Calculated properties

Q: What does GGA-PBEsol give for a (210)-oriented surface of RuAl (ruthenium monoaluminide) (space group Pm-3m) (unreconstructed stepped surface with (110) terraces, edge termination ranked second in stability by PBEsol at midpoint chemical potentials, minimum coordination number 8 (on Ru), Al-deficient by 0.5 atoms per period vs. bulk and terraces) (remark: not checked against measurements)?
A: The E_vac − E_F is 4.52 eV.

Task: estimate the optB88-vdW//rev-vdW-DF2 result for a (10-11)-oriented surface of WAl5 (space group P6322) (outer planes as cut: Al/W/Al/Al at depths of 0.0/0.3/0.6/1.0 Å) (remark: not checked against measurements).
Answer: E_vac − E_F 4.23 eV

Task: estimate the r2SCAN+rVV10//rev-vdW-DF2 result for the (110) surface of IrSi (space group Pnma) (outer planes as cut: Ir2/Si/Si/Ir2 at depths of 0.0/0.5/0.9/1.4 Å, axes: 5.6 × 3.3 × 6.3 Å) (remark: not checked against measurements).
Answer: E_vac − E_F 4.90 eV
As measured, IrSi (Pnma) has a work function of 5.08 eV (photoemission in UHV).

Q: What does RPBE//rev-vdW-DF2 give for a (012)-oriented surface of Ni2Si (dinickel silicide) (space group Pnma) (outer planes as cut: Si/Si/Ni/Ni at depths of 0.0/0.1/0.4/0.5 Å, axes: 5.0 × 3.7 × 7.0 Å) (remark: not checked against measurements)?
A: The E_vac − E_F is 4.82 eV.
Experimentally, Ni2Si (Pnma) has a work function of 4.94 eV.

Task: estimate the rev-vdW-DF2 result for a (001)-oriented surface of ZrAl3 (zirconium trialuminide) (space group I4/mmm) (outer planes as cut: Al2/Zr/Al/Al2 at depths of 0.0/2.1/2.2/4.3 Å, axes: 4.0 × 4.0 × 17.3 Å) (remark: not checked against measurements).
Answer: E_vac − E_F 4.42 eV
In the lab, ZrAl3 (phase not stated) shows a work function of 3.31 eV (1400 K, approximate).

Q: What does r²SCAN give for (111) cleavage through a layer of substitutional Cu on Al sites in Al (aluminium) (space group Fm-3m) (3.63 Cu atoms/nm² (1 per 4 primitive surface cells), charge-neutral supercell, cleaved between atomic layers 2.30 Å apart, Cu on the relaxed cleavage surface)?
A: The E_vac − E_F (of the face with Cu) is 4.11 eV.

Q: What does RPBE give for W(110) with 1/4 ML of substitutional Cr in the topmost layer (remark: the slab's magnetism may be an artefact; the added element's arrangement is assumed)?
A: The E_vac − E_F is 4.58 eV.

Task: estimate the GGA-PBEsol result for a (100)-oriented surface of Ir (iridium) (space group Fm-3m) (without surface reconstruction) (remark: not checked against measurements).
Answer: E_vac − E_F 5.70 eV
In the lab, Ir (fcc, Fm-3m) shows a work function of 5.67 eV ((100) face, field emission retarding potential).

Task: estimate the r2SCAN+rVV10 result for bare TaC(100).
Answer: E_vac − E_F 3.62 eV

Q: What does GGA-PBEsol give for the (4 4 -1) surface of NiAl (space group Pm-3m) (unreconstructed, vicinal to (110), second lowest-energy edge termination in PBEsol at midway chemical potentials, whose least coordinated atom is Ni with 7 neighbours, with 0.5 fewer Al atoms per period than the crystal and its terraces would have) (remark: not checked against measurements)?
A: The E_vac − E_F is 4.74 eV.

Q: What does r2SCAN+rVV10//rev-vdW-DF2 give for a (100)-oriented surface of RhAl (rhodium aluminide) (space group Pm-3m) (outer planes as cut: Al/Rh/Al/Rh at depths of 0.0/1.5/3.0/4.5 Å) (remark: not checked against measurements)?
A: The E_vac − E_F is 4.10 eV.

Q: What does RPBE//rev-vdW-DF2 give for a (11-21)-oriented surface of VSi2 (vanadium disilicide) (space group P6222) (outer planes as cut: VSi2/Si/VSi/VSi2 at depths of 0.0/0.3/0.4/1.8 Å) (remark: not checked against measurements)?
A: The E_vac − E_F is 4.27 eV.
As measured, VSi2 (P6222) has a work function of 3.2 eV (298 K).

Task: estimate the optB88-vdW//rev-vdW-DF2 result for a (20-21)-oriented surface of Pd2Si (dipalladium silicide) (space group P-62m) (outer planes as cut: Si/Pd/Pd/Pd at depths of 0.0/0.1/0.7/1.4 Å) (remark: not checked against measurements; the surface reconstructs far from this termination).
Answer: E_vac − E_F 4.90 eV
In experiments on Pd2Si (P-62m), the work function is 5.1 eV (approximate mid-value of reported values).

Q: What does RPBE//rev-vdW-DF2 give for a (111)-oriented surface of Rh2Si (space group Pnma) (outer planes as cut: Rh/Rh/Rh/Rh at depths of 0.0/0.2/0.3/0.5 Å, axes: 5.5 × 3.9 × 7.4 Å) (remark: not checked against measurements)?
A: The E_vac − E_F is 4.37 eV.

Q: What does r2SCAN+rVV10 on rescaled PBEsol geometries give for the (223) surface of CoSi2 (fluorite structure, unreconstructed, terrace ending in a whole Si-Co-Si layer, vicinal to (111), third lowest-energy edge termination in PBEsol at midway chemical potentials, whose least coordinated atom is Co with 4 neighbours, with 1 fewer Si atom per period than the crystal and its terraces would have) (remark: not checked against measurements)?
A: The E_vac − E_F is 4.83 eV.

Task: estimate the r2SCAN+rVV10 on rescaled PBEsol geometries result for the (6 5 -1) surface plane of Ta (tantalum metal) (space group Im-3m) (non-reconstructed, misoriented from the (110) plane) (remark: not checked against measurements; run without spin, though a magnetic state lies lower).
Answer: E_vac − E_F 4.60 eV

Q: What does r2SCAN+rVV10//rev-vdW-DF2 give for the (001) surface of MoSi2 (space group I4/mmm) (outer planes as cut: Mo/Si/Si/Mo at depths of 0.0/1.3/2.6/3.9 Å, axes: 3.2 × 3.2 × 7.9 Å) (remark: not checked against measurements)?
A: The E_vac − E_F is 3.89 eV.
In experiments on MoSi2 (I4/mmm), the work function is 4.73 eV.

Task: estimate the r2SCAN+rVV10 result for bare Co(0001).
Answer: E_vac − E_F 5.10 eV

Q: What does r2SCAN+rVV10 give for Cu(100) with a quarter monolayer of C (remark: the added element's arrangement is assumed)?
A: The E_vac − E_F is 5.07 eV.

Task: estimate the optB88-vdW//rev-vdW-DF2 result for a (210)-oriented surface of Mo3Si (trimolybdenum silicide) (space group Pm-3n) (outer planes as cut: Mo/Mo4Si/Mo/Si at depths of 0.0/0.5/1.1/1.6 Å) (remark: not checked against measurements).
Answer: E_vac − E_F 4.59 eV

Task: estimate the rev-vdW-DF2 result for a (111)-oriented surface of HfSi (hafnium monosilicide) (space group Pnma) (outer planes as cut: Si/Si/Hf/Si at depths of 0.0/0.4/1.0/1.2 Å, axes: 6.9 × 3.8 × 5.2 Å) (remark: not checked against measurements).
Answer: E_vac − E_F 4.75 eV

Task: estimate the r2SCAN+rVV10//rev-vdW-DF2 result for a (110)-oriented surface of ScSi (scandium monosilicide) (space group Cmcm) (outer planes as cut: Si/Sc/Sc/Si at depths of 0.0/1.0/2.1/3.1 Å, axes: 4.0 × 9.9 × 3.7 Å) (remark: not checked against measurements).
Answer: E_vac − E_F 4.91 eV

Task: estimate the GGA-PBEsol result for a (153)-oriented surface of TiN (titanium mononitride) (space group Fm-3m) (unreconstructed, vicinal to N-ended (111), second lowest-energy edge termination in PBEsol at midway chemical potentials, whose least coordinated atom is N with 2 neighbours, stoichiometric) (remark: not checked against measurements).
Answer: E_vac − E_F 5.91 eV
In experiments on TiN (Fm-3m), the work function is 4.5 eV.

Q: What does rev-vdW-DF2 give for the (103) surface of VAl3 (space group I4/mmm) (outer planes as cut: Al/Al/V/Al at depths of 0.0/0.6/1.1/1.7 Å, axes: 3.8 × 3.8 × 8.3 Å) (remark: not checked against measurements)?
A: The E_vac − E_F is 4.48 eV.